Simulation summary

CrSi2 (space group Fddd, #70), strained +2.25% in shear between [010] and [100] by TASK → median of the optical transition energies 3.011 eV
C4H4I2HgN2 (space group C2/c, #15) by HSE06+D3(BJ) → bulk modulus B_0 9 GPa
WFe2Ni (space group P4/mmm) by DFT (PBEsol) (remark: without LO-TO splitting) → highest Γ-point phonon frequency 269 cm^-1
hexagonal Mn3Ge (space group P63/mmc, #194), +1.5% strain along [0001], no Poisson relaxation by LAK → total magnetic moment per atom 2.72 μB per atom; vs measured: unstrained Mn3Ge (D0_22, I4/mmm): saturation moment per atom = 0.23 μB (298 K, composition Mn3.4Ge)
Sr2AgZn2Sb3 (space group P63/mmc, #194), external pressure of 0.5 GPa by r2SCAN meta-GGA → length of lattice vector a 4.635 angstrom, lattice parameter c 23.87 angstrom, theoretical density 5.827 g/cm³, mean nearest-neighbour (NN) spacing 2.889 angstrom, average Ag-site bond length (3 nearest neighbors) 2.676 angstrom
Sc6CuTeSe (space group P-62c, #190) by HISS+SOC → electronic DOS in a window of about ±0.4 eV centered on the Fermi energy 0.633 states/eV per atom
VIrCoGa (space group F-43m, #216) by HSE06 hybrid DFT (remark: doubtful) → calculated band gap E_g 0.85 eV
YGeTaO6 (space group P312, #149), under biaxial strain of -1% in the (0001) plane by DFT (PBEsol) → calculated smallest valence-to-conduction band gap at the same k-point 3.675 eV
AuAlSe2 (space group R-3m, #166) by MS2 → directional harmonic mean hole mass ⟨1/m_h*⟩⁻¹ 0.530 mₑ
CuRuSi2 (space group P4/mmm, #123), at the lattice parameters of CuRuAl2 by DFT (PBEsol) → electronic DOS in a window of about ±0.4 eV centered on the Fermi energy 0.436 states/eV per atom
ScMn2Ga4 (space group I4/mmm, #139) by MACE-MPA-0 (machine-learned potential) → bulk modulus B_0 80 GPa
RbOsF6 (space group R-3m, #166) by DFT (PBEsol) → electron effective mass 4.96 mₑ
Sr3Fe2O4Br2 (space group I4/mmm, #139), at the lattice parameters of Sr3Fe2O4Cl2 by HSEsol → largest on-site spin moment 3.673 μ_B
TaSn3S2Se6 (space group P3m1, #156) by HSE06 hybrid DFT → electronic DOS in a window of about ±0.4 eV centered on the Fermi energy 0.153 states/eV per atom
RbPrSe2 (space group R-3m, #166), external pressure of 1.5 GPa by CHGNet 0.3.0 (machine-learned potential) → atomic volume 32.4 Å3/atom; vs measured: RbPrSe2 (R-3m) at ambient pressure: volume = 32.34 Å³/atom (153 K, diffraction)
SrY2Se4 (space group P2/m, #10) by DFT-LDA (remark: doubtful: it includes the strain energy of another functional's geometry) → enthalpy of formation -1.95 eV per atom
Ca2CoRh3 (space group R-3m, #166) by DFT (PBEsol) → total magnetic moment per atom 0.27 μB per atom
CoNiW2P4 (space group P-3m1, #164) by DFT (PBEsol) → atomic volume 13.1 Å3/atom
Pd5AuBi4 (space group Immm, #71), strained +0.75% in shear between [010] and [001] by AM05 → calculated band gap E_g 0.00 eV
CHN (space group I4mm, #107), external pressure of 4 GPa by HISS → calculated band gap E_g 8.44 eV
MgGaAlSe3Te (space group P1, #1) by PET-MAD-S 1.6 (machine-learned potential) → Hill-averaged shear modulus G_H 20.29 GPa, Hill Young's modulus E_H 51.06 GPa, Poisson's ratio ν_H in the Hill approximation 0.258, speed of sound (longitudinal, polycrystalline) 3.843 km/s, transverse elastic wave velocity in the polycrystal 2.195 km/s, Θ_D (elastic) 241.0 K
Ti2V3Rh (space group R-3m, #166) by HSE06 hybrid DFT (remark: without LO-TO splitting) → highest Γ-point phonon frequency 404 cm^-1
La2Pt2SiGe3 (space group Amm2, #38), +3% [001] uniaxial strain by r2SCAN meta-GGA → length of lattice vector a 4.331 angstrom, lattice constant b 4.380 angstrom, lattice parameter c 17.68 angstrom, theoretical density 9.051 g/cm³, mean nearest-neighbour (NN) spacing 2.688 angstrom, minimum distance from Pt to its nearest neighbors 2.396 angstrom
Ag3ZrF7 (space group R3m, #160) by r2SCANh → calculated band gap E_g 2.80 eV